Computed values

Calculations on Ag$_3$GaBi$_3$S$_8$ (No. 166) with DFT (LDA) yield a DOS near E$_F$ (about ±0.4 eV) of 0.286 states/eV per atom.

Calculations on a (1 1 0)-oriented InAlS$_2$ surface (No. 12) (10.1 Å film) with DFT (LDA) yield an ionization potential of 4.84 eV.

Calculations on a (1 0 0)-oriented Ag$_7$Cu$_2$ surface (No. 12) (4.3 Å film) with hybrid DFT (HSE06) (remark: doubtful: it includes the strain energy of another functional's geometry) yield an E$_{surf}$ of 0.98 J/m^2.

Calculations on a (11$\bar{2}$0)-oriented CaZnPH surface (No. 166) (8.0 Å film) with DFT (LDA) yield an ionization potential of 3.91 eV.

With r²SCAN+rVV10, we obtain for a manganese substitutional on tellurium in hexagonal gallium telluride (1 in 16) a calculated HOMO-LUMO energy gap ΔE$_{HL}$ of 0.151 eV.

Calculations on a tantalum substitutional on niobium (15-fold site) in Nb$_5$AlSn$_2$ (No. 15) (1 in 20) with DFT (r2SCAN) yield a substitutional energy of 0.23 eV.

Calculations on neutral hafnium on the zirconium site in Hf$_4$ZrC$_4$N (No. 160) (40-atom cell) with DFT-PBEsol yield a DOS near E$_F$ (about ±0.4 eV) of 0.162 states/eV per atom.

Calculations on NiSe (P42/mnm) with DFT (r2SCAN) yield a ΔH$_f$ of -0.29 eV atom⁻¹. Experimentally, NiSe (phase not stated) has a formation enthalpy of -14.7 kcal/mol, or -0.319 eV/atom (precipitated).

With r²SCAN+rVV10, we obtain for FeGeOSe (No. 29) (remark: not the ground state; doubtful) a hole effective mass (harmonic mean over directions) of 0.774 m0.

With hybrid DFT (HSE06), we obtain for the (101) surface of NbV4Pt5 (P4/mmm) (10.7 Å film) (remark: doubtful: it includes the strain energy of another functional's geometry) an E$_{surf}$ of 2.77 J/m^2.

With SevenNet-l3i5 (machine-learned potential), we obtain for WCo$_2$Pt (No. 119) an elastic stiffness constant C$_{44}$ of 93.48 GPa, a polycrystalline Poisson's ratio ν (Hill average) of 0.419, an isotropic aggregate V$_P$ of 4.618 km/s, a transverse wave speed c$_T$ in a polycrystalline solid of 1.725 km/s and a θ$_D$ from elastic constants of 247.6 K.

With MS-B86bl, we obtain for a (10$\bar{1}$0)-oriented FeGa$_2$Al$_6$ surface (No. 189) (12.1 Å film) a DOS near E$_F$ (about ±0.2 eV) of 0.327 states/eV per atom, an electron spin polarization in an energy window around E$_F$ of 1.54 % and a largest local spin magnetic moment μ$_{spin}$ of 1.040 Bohr magnetons.

With DFT (r2SCAN), we obtain for SrNi2P2 (I4/mmm) a volume per atom of 16.8 Å³ per atom.

Calculations on a neutral sulfur monovacancy (next to 6 Sc) in Sc$_2$ZrS$_3$ (No. 194) (36-atom cell, from the pure elements) with optPBE-vdW (remark: doubtful: it includes the strain energy of another functional's geometry) yield a formation energy E$_f$ of 3.98 eV.

Calculations on a lanthanum substitutional on yttrium in MgYSc$_4$ (No. 123) (1 in 4) with SG4 yield a DOS near E$_F$ (about ±0.4 eV) of 1.613 states/eV per atom.

Calculations on MgInVCl$_6$ (No. 149) with r²SCAN+rVV10 yield a volume per atom of 23.8 Å³ per atom.

With DFT-PBEsol, we obtain for a (1 0 0)-oriented HfTiTa$_2$Ge$_2$ surface (No. 107) (3.8 Å film) an E$_{surf}$ of 2.38 J/m^2.

Calculations on a sheet of SrGe2As2 (R-3m) (3 layers) with r²SCAN+rVV10 yield an energy of cleavage of 0.83 J/m^2.

With DFT-PBEsol, we obtain for a selenium substitutional on zinc in stannite Cu$_2$ZnSiTe$_4$ (No. 121) (1 in 4) (remark: doubtful) a substitutional energy of 1.78 eV.

With DFT (r2SCAN), we obtain for a lead substitutional on indium (site 1 of 2) in Sr$_9$In$_3$O$_2$ (No. 147) (1 in 9) a lattice constant a of 7.472 angstrom, a unit-cell parameter c of 9.164 angstrom, an average bond length at the dopant site (12 nearest neighbors) of 3.717 angstrom and a volumetric strain based on volume per atom of -0.301 %.

With r²SCAN+SOC, we obtain for a (0 1 0)-oriented Sr$_2$GaSbP surface (No. 11) (4.4 Å film) an electron affinity (EA) of 3.35 eV.

Calculations on MnTiVSe$_4$ (No. 1) with DFT (LDA) yield a largest local spin magnetic moment μ$_{spin}$ of 4.175 Bohr magnetons.

Calculations on Pb$_2$SeTe (No. 141) with BLYP yield a calculated direct band gap of 0.498 eV. When PbSe0.5Te0.5 (alloy, Fm-3m) is measured, the band gap is 0.3 eV (300 K, optical gap).

With optB88-vdW, we obtain for a sheet of Re2SSe3 (P-1) (1 layer) (remark: doubtful: it includes the strain energy of another functional's geometry) a ΔH$_f$ of -0.37 eV atom⁻¹.